Computed values

| compound | space group | case | theory | remark | result | observed |
|---|---|---|---|---|---|---|
| tetragonal Ge$_{2}$HfTiO$_{6}$ | P4/mmm, #123 | - | DFT-PBEsol | - | atomic volume 12 Å³/atom | - |
| δ-AuSn | P6$_{3}$/mmc, #194 | -2% uniaxial strain parallel to [11$\bar{2}$0] | DFT-PBEsol | - | lowest zone-center optical phonon frequency (negative if imaginary) 53.72 cm⁻¹ | - |
| orthorhombic niobium tungsten silicide (NbWSi$_{4}$) | Cmmm, #65 | - | MACE-MPA-0 (machine-learned potential) | - | K$_{0}$ 248 GPa | - |
| wurtzite MgTe | - | - | HSE06@PBE | - | theoretical smallest direct gap 3.136 eV | band gap = 3.49 eV (β, wurtzite, direct) |
| hexagonal barium manganese fluoride (Ba$_{4}$Mn$_{3}$F$_{14}$) | P$\bar{6}$2m, #189 | - | PBE+U | - | highest spin moment of any atom 4.670 Bohr magnetons | - |
| hexagonal HgGeN$_{2}$ | P$\bar{6}$m2, #187 | keeping the HgSiN$_{2}$ lattice | DFT (LDA) | - | mean magnitude of the group velocity on the Fermi surface 3.685 10⁵ m/s | - |
| monoclinic GeSi$_{2}$O$_{6}$ | C2, #5 | +1.5% uniaxial strain parallel to [010] | DFT-PBE | - | strain-induced change in total energy 0.455 meV/atom; σ (uniaxial, tension positive) 1.056 GPa | - |
| monoclinic hafnium vanadium oxide (HfVO$_{4}$) | Pc, #7 | +0.75% (010) biaxial strain | DFT-PBEsol | - | length of lattice vector a 4.930 Å; lattice constant b 4.816 Å; lattice parameter c 5.338 Å; crystallographic density D$_{x}$ 7.739 g cm⁻³; mean distance to the closest neighbouring atom 1.900 Å; minimum first-shell coordination distance d$_{min}$ of Hf 2.027 Å | - |
| rhombohedral Al$_{4}$C$_{3}$ | - | - | DFT-PBEsol | - | lowest zone-center optical phonon frequency (negative if imaginary) 166.6 cm⁻¹ | - |
| rhombohedral ordered Zr$_{0.4}$Ti$_{0.6}$N | R$\bar{3}$m, #166 | -1% uniaxial strain parallel to [1$\bar{1}$00] | DFT-PBE | - | atomic volume 11 Å³/atom | - |
| monoclinic manganese iron phosphide (Mn$_{3}$FeP$_{4}$) | Pm, #6 | +0.75% (010) biaxial strain | DFT-PBE | - | electronic density of states near the Fermi level (within about 0.2 eV) 0.629 states/eV per atom; spin polarization near the Fermi level -47.45 %; highest spin moment of any atom 1.515 Bohr magnetons; strain-induced change in total energy 1.510 meV/atom; average in-plane normal stress (+ tensile, − compressive) 2.699 GPa | - |
| rhombohedral ordered Mg$_{0.5}$Zn$_{0.5}$O | R$\bar{3}$m, #166 | - | DFT-PBE | - | hole conductivity effective mass (directional harmonic mean) 1.165 m_0 | - |
| ScAlO3 | Pm-3m | - | DFT-PBEsol | - | crystallographic density D$_{x}$ 4.222 g cm⁻³; mean distance to the closest neighbouring atom 1.956 Å; length of lattice vector a 3.613 Å; shortest Al nearest-neighbor distance 1.807 Å | ScAlO3 (perovskite, Pnma): density = 4.28 g/cm³ |
| β-MoSi$_{2}$ | P6$_{2}$22, #180 | - | DFT-PBE | - | lowest zone-center optical phonon frequency (negative if imaginary) 191.3 cm⁻¹ | - |
| cubic Li$_{3}$Bi | - | +1.2% (001) biaxial strain | CHGNet 0.3.0 (machine-learned potential) | - | strain-induced change in total energy -0.170 meV/atom; average in-plane normal stress (+ tensile, − compressive) -0.178 GPa | - |
| hexagonal strontium copper antimonide (SrCuSb) | P6$_{3}$/mmc, #194 | +2% uniaxial strain parallel to [0001] | DFT (r2SCAN) | - | length of lattice vector a 4.500 Å; lattice parameter c 9.075 Å; crystallographic density D$_{x}$ 5.696 g cm⁻³; mean distance to the closest neighbouring atom 2.882 Å; minimum first-shell coordination distance d$_{min}$ of Sb 2.598 Å; distance from Sb to its farthest first-shell neighbor 2.598 Å | unstrained SrCuSb (P63/mmc): a = 4.527, c = 8.749 Å (295 K, powder XRD) |
| trigonal lead cadmium selenide (PbCdSe$_{2}$) | P3m1, #156 | - | DFT-PBE | without LO-TO splitting | top zone-centre optical mode 168 cm⁻¹ | - |
| 1T-TiSe$_{2}$ | - | +1% biaxial strain in (0001), no Poisson relaxation | vdW-DF-cx | - | lowest zone-center optical phonon frequency (negative if imaginary) 129.3 cm⁻¹ | - |
| wurtzite HgSe | - | keeping the CdSe lattice | MACE-MPA-0+D3(BJ) (machine-learned potential) | - | K$_{0}$ 51 GPa | unstrained HgSe (F-43m): bulk modulus = 53.8 GPa |
| monoclinic yttrium tantalum niobium oxide (Y$_{2}$TaNbO$_{8}$) | C2, #5 | - | DFT-PBEsol | - | distance from Nb to its farthest first-shell neighbor 1.938 Å | - |
| cubic molybdenum indium arsenide (Mo$_{6}$InAs) | Pm$\bar{3}$, #200 | - | AM05 | - | theoretical band gap 0.0 eV | - |
| tetragonal hafnium tin oxide (HfSnO$_{4}$) | I4$_{1}$/a, #88 | - | DFT-PBEsol | - | atomic volume 11 Å³/atom | - |
| cubic Ba-Bi compound Ba$_{4}$Bi$_{3}$ | I$\bar{4}$3d, #220 | +1.5% (111) biaxial strain | PW91 | doubtful | electronic density of states near the Fermi level (within about 0.4 eV) 0.613 states/eV per atom | - |
| orthorhombic K$_{4}$Ag$_{2}$AsBi | Amm2, #38 | - | PET-MAD-S 1.6+D3(BJ) (machine-learned potential) | - | lowest zone-center optical phonon frequency (negative if imaginary) 56.34 cm⁻¹ | - |
| tetragonal ordered Sn$_{0.0625}$Ge$_{0.0625}$Si$_{0.875}$ | P$\bar{4}$2m, #111 | - | DFT-PBEsol | - | atomic volume 21 Å³/atom | - |
| WMoS3Se | P3m1 | +3% biaxial strain in the (0001) plane | PBE+D3(BJ) | without LO-TO splitting | top zone-centre optical mode 430 cm⁻¹ | - |
| VWO5 | Amm2 | - | DFT (r2SCAN) | - | electronic density of states near the Fermi level (within about 0.2 eV) 0.195 states/eV per atom; spin polarization near the Fermi level 85.50 %; highest spin moment of any atom 0.767 Bohr magnetons | - |
| rhombohedral SbGa$_{4}$P$_{3}$As$_{2}$ | R3m, #160 | - | PET-OMat-S (machine-learned potential) | - | elastic constant C$_{11}$ 68.14 GPa; elastic constant C$_{12}$ 64.42 GPa; elastic constant C$_{13}$ 33.14 GPa; elastic constant C$_{33}$ 89.16 GPa; elastic constant C$_{44}$ -191.4 GPa | - |
| monoclinic In-Sn compound In$_{5}$Sn | C2/m, #12 | +0.75% (010) biaxial strain | DFT-PBEsol | - | atomic volume 26 Å³/atom | - |
| monoclinic Pt$_{4}$Ni$_{4}$GeSi$_{7}$ | Pm, #6 | - | DFT (r2SCAN) | - | electronic density of states near the Fermi level (within about 0.4 eV) 0.304 states/eV per atom | - |
| tetragonal WO$_{3}$ | P4/nmm, #129 | +1.5% biaxial strain in (001), no Poisson relaxation | TPSS | - | theoretical smallest direct gap 0.656 eV | unstrained WO3 (P21/c): smallest direct gap = 3.5 eV (direct optical gap, photoelectrochemical) |
| rhombohedral ruthenium titanium silicide (RuTiSi$_{4}$) | R$\bar{3}$m, #166 | - | PET-OMat-S (machine-learned potential) | without LO-TO splitting | top zone-centre optical mode 379 cm⁻¹ | - |